Task: estimate the PBEsol+DMFT result for V₂ZnO₆ [C2] (remark: doubtful: this method may have relaxed the cell to another structure than the given one).
Answer: computed band gap 2.85 eV
Experiment gives it an optical gap of 2.09 eV (from a Tauc plot for an indirect gap, at an unstated temperature, by diffuse reflectance, on a powder).

Task: estimate the HSE12 result for Ga₂Y₂Se [R3̄m].
Answer: computed band gap 0.00 eV

Task: estimate the LC-ωPBE result for In₂O₃ [C2/m].
Answer: computed band gap 7.59 eV
In experiments on In2O3 (cubic, Ia-3), the band gap is 2.8 eV (direct).

Task: estimate the GLLB-SC result for B3 BeSe (ε_biax = +1.6% in the (110) plane).
Answer: computed band gap 4.16 eV
Measurements on unstrained BeSe (F-43m) find a band gap of 4.2 eV.

Q: What does HSE06+D3(BJ) give for kawazulite (Bi₂Te₂Se) (uniaxial strain ∥ [11̄00]: -3%)?
A: The computed band gap is 0.41 eV.
As measured, unstrained Bi2Te2Se (kawazulite, rhombohedral tetradymite-type, R-3m) has a band gap of 0.3 eV (single crystal, 295 K, infrared reflectance with Kramers-Kronig analysis).

Task: estimate the rVV10 result for Pb₂TeBr₂ [C2/m].
Answer: computed band gap 1.55 eV

Task: estimate the HSE06 result for TiIr7 [Fm-3m] (+1% biaxial strain in the (001) plane).
Answer: computed band gap 0.00 eV

Q: What does mTASK give for Ti₂ZrS₃H₃Br₃ [Cm]?
A: The computed band gap is 1.97 eV.

Q: What does HSE06 give for GaZnScMg [Pmmm]?
A: The computed band gap is 0.00 eV.

Q: What does HSEsol give for MoNbS₃Se [P3m1] (uniaxial strain ∥ [112̄0]: +0.75%)?
A: The computed band gap is 0.00 eV.

Task: estimate the HSE06 result for RhLi₃O₄ [Cmmm] (ε_biax = +2% in the (010) plane).
Answer: computed band gap 2.21 eV

Task: estimate the r²SCAN result for PbGe₂Si₂ [Imm2] (constrained to the SnGe₂Si₂ lattice).
Answer: computed band gap 0.00 eV

Q: What does DD-r2SCANH give for NbSbP₂O₁₀ [P4mm]?
A: The computed band gap is 4.56 eV.

Task: estimate the evGW@r2SCAN result for AlAgSTe [I2₁2₁2₁] (constrained to the AgGaSTe lattice).
Answer: computed band gap 2.25 eV

Task: estimate the TASK result for ordered In₀.₂Al₀.₈P₀.₆As₀.₄ [R3m] (at a pressure of 1.5 GPa).
Answer: computed band gap 2.00 eV

Task: estimate the HSE06 result for Ni₂GeO₄ [Fd3̄m].
Answer: computed band gap 3.78 eV